r2SCAN run on actinium silicide AcSi3 (R-3m), (0001)-oriented surface finished: E_surf = 0.3 J m-2
r2SCAN run on Cd2InO2(BO3) (Pbam) finished: formation energy from the elements = -1.8 eV per atom
r2SCAN run on yttrium gallium oxide Y4Ga2O9 (P21/c), (20-1)-oriented surface finished: r2SCAN-calculated energy of nondissociative adsorption of H2 = -0.24 eV
HSE06 run on potassium tin oxide K2Sn2O3 (Pmmn) finished: calculated band gap = 1.8 eV
r2SCAN run on magnesium hafnium nitride MgHfN2 (R-3m), (10-14)-oriented surface finished: E_vac − E_VBM = 4.2 eV
r2SCAN run on calcium titanium oxide CaTi2O4 (Cmcm) finished: theoretical density = 4.44 g/cm^3, decomposition energy ΔE_d (compound minus competing phases) = 32 meV/atom, atomization energy per atom = 6.49 eV per atom, DOS at E_F = 0.39 per eV per atom
HSE06 run on magnesium tungsten nitride MgWN2 (P31) finished: calculated min. direct gap = 2.03 eV
r2SCAN run on PdGe (palladium monogermanide) (Cmcm) finished: volume = 16 Å³ per atom [lab value: PdGe (Pnma): volume = 15.75 Å³/atom (diffraction)]
r2SCAN run on Ba-Mg-Al compound Ba6Mg19Al4 (Immm) (remark: the magnetic order is undecided) finished: max. atomic moment = 0.03 μ_B, magnetic polarization J = 0.01 T, absolute spin polarisation at the Fermi level = 1 %
derived from HSE06, and from the study of doping limits (r²SCAN, against HSE06's band edges) run on magnesium gallium telluride MgGa2Te4 (Pc) finished: energy difference between the n-type and p-type doping limits = 0.79 eV
r²SCAN+D4 run on Ta5SeS (P4/nmm) finished: volume = 18 Å³ per atom
r²SCAN+rVV10 run on BaAu2Te2 (Fmmm), (010) surface finished: E_surf = 0.3 J m-2
HSE06 run on RbTl3V2O7 (P3m1) finished: calculated min. direct gap = 3.30 eV
PBEsol run on rock-salt CaTe (Fm-3m), compare: elements finished: PBEsol equilibrium volume = 31.17 Å³ per atom, E_form at the PBEsol level = -1.661 eV per atom [lab value: volume = 31.93 Å³/atom (diffraction), formation enthalpy = -63 kcal/mol]
HSE06 run on strontium palladium arsenide SrPdAs (P63/mmc) finished: calculated band gap = 0.0 eV
r2SCAN run on zirconium rhodium boride Zr2RhB6 (Pbam), (021)-oriented surface finished: E_surf = 2.5 J m-2
G0W0@r²SCAN run on Na6Mg(SO4)4 (P1) finished: calculated E_g (G0W0) = 9.40 eV
HSE06 run on SrSc2O4 (Cmcm) finished: formation energy from the elements = -3.5 eV per atom
r2SCAN run on Li2SiTe2Se (Cmc21) finished: theoretical density = 3.77 g/cm^3, decomposition energy ΔE_d (compound minus competing phases) = 52 meV/atom, atomization energy per atom = 3.21 eV per atom
r²SCAN+rVV10 run on YSbI6 (R3) finished: formation energy from the elements = -1.0 eV per atom
r2SCAN run on Cu3VSe4 (copper vanadium selenide) (Pmn21), (010)-oriented surface finished: E_surf = 0.3 J m-2
HSE06 run on lanthanum aluminum titanium oxide La5Al3Ti3O18 (P-1) finished: calculated band gap = 4.7 eV
r2SCAN run on ytterbium yttrium hafnium selenide YbY2HfSe6 (R3) finished: K_0 = 65 GPa
HSE06 run on Cs6Rb8Si4Te3F24 (R-3m) finished: calculated band gap = 2.9 eV